DFT results

compound  space group  experimental value  method  result
Zr-W compound ZrW  No. 65  -  DFT (PBE)  mass per unit volume 12.26 g cm⁻³; mean nearest-neighbour (NN) spacing 2.886 angstrom; lattice constant a 3.315 angstrom; b-axis length 4.756 angstrom; cell length c 4.726 angstrom; mean bond length between the Zr site and its 8 nearest neighbours 2.892 angstrom
barium indium oxide Ba₃In₂O₆  No. 139  a = 4.187, c = 21.704 Å (diffraction)  r2SCAN meta-GGA  mass per unit volume 6.405 g cm⁻³; mean nearest-neighbour (NN) spacing 2.253 angstrom; lattice constant a 4.203 angstrom; cell length c 21.65 angstrom; average first-shell bond length around the Ba site 2.737 angstrom
niobium tungsten molybdenum oxide NbW₂MoO₈  No. 65  -  DFT (PBE)  mass per unit volume 8.240 g cm⁻³; mean nearest-neighbour (NN) spacing 2.001 angstrom; lattice constant a 7.009 angstrom; b-axis length 7.064 angstrom; cell length c 5.573 angstrom; mean bond length between the Mo site and its 6 nearest neighbours 2.074 angstrom
potassium rubidium copper fluoride KRbCu₂F₆  No. 225  -  DFT (PBE)  mass per unit volume 4.375 g cm⁻³; mean nearest-neighbour (NN) spacing 2.225 angstrom; lattice constant a 8.219 angstrom; mean bond length between the Cu site and its 6 nearest neighbours 2.055 angstrom
lithium manganese tantalum oxide Li₂MnTa₃O₈  No. 160  -  DFT (PBEsol)  mass per unit volume 7.761 g cm⁻³; mean nearest-neighbour (NN) spacing 1.996 angstrom; lattice constant a 5.944 angstrom; cell length c 15.52 angstrom; mean bond length between the Ta site and its 6 nearest neighbours 2.065 angstrom
iridium nickel silicide IrNi₃Si₄  No. 6  -  r2SCAN meta-GGA  mass per unit volume 7.914 g cm⁻³; mean nearest-neighbour (NN) spacing 2.305 angstrom; lattice constant a 5.193 angstrom; b-axis length 3.357 angstrom; cell length c 5.785 angstrom; lattice angle β of the conventional cell 90.03 °
RbCs₄I₃Br₂  No. 123  -  DFT (PBE)  mass per unit volume 4.162 g cm⁻³; mean nearest-neighbour (NN) spacing 3.879 angstrom; lattice constant a 4.517 angstrom; cell length c 22.63 angstrom; average first-shell bond length around the I site 4.141 angstrom
manganese aluminum phosphide Mn₂AlP  No. 4  -  DFT (PBE)  mass per unit volume 5.855 g cm⁻³; mean nearest-neighbour (NN) spacing 2.274 angstrom; lattice constant a 4.533 angstrom; b-axis length 4.564 angstrom; cell length c 4.611 angstrom; lattice angle β of the conventional cell 93.62 °